DFT results

Crystal; Symmetry; observed; Functional; Atomic volume [A^3/atom]
ordered PdGe0.5Si0.5; Pmn2_1; -; MACE-MPA-0 (machine-learned potential); 15.5
Mn3Fe2RuAs3; Amm2; -; PBE; 13.7
In3 P2 Sb1; I-4m2; -; PBEsol; 28.1
HfTiO4; I41/a; -; PET-OMat-S (machine-learned potential); 10.8
ordered Sb2S1.5Te1.5; C2/m; -; PBE; 30.9
ordered GeS1.5Se0.5; R-3m; -; r2SCAN; 20.5
Na3AgC2O6; P-6m2; -; r2SCAN; 12.1
MoP; P-6m2; volume = 14.35 Å³/atom (diffraction); PET-MAD-S 1.6 (machine-learned potential); 14.4
Ag12 Ga1 In2 Sn1; I4/mmm; -; MACE-MPA-0 (machine-learned potential); 18.8
ordered Ga0.2Al0.8Sb; Imm2; -; MACE-MPA-0+D3(BJ) (machine-learned potential); 28.9
CuPt-ordered Ga0.5Al0.5As; -; -; PBE; 23.8
aluminium tantalate; P2/c; AlTaO4 (C2/m): volume = 11.73 Å³/atom (diffraction); CHGNet 0.3.0 (machine-learned potential); 10.3
Ir1 Pt1; R-3m; -; PET-MAD-S 1.6 (machine-learned potential); 14.8
Co1 Ni1 Si4; C2/m; -; LDA; 12.5
Nb2SC MAX phase; -; -; PET-MAD-S 1.6 (machine-learned potential); 14.0
Sc4Ti3O12; R-3; -; SevenNet-0+D3(BJ) (machine-learned potential); 10.7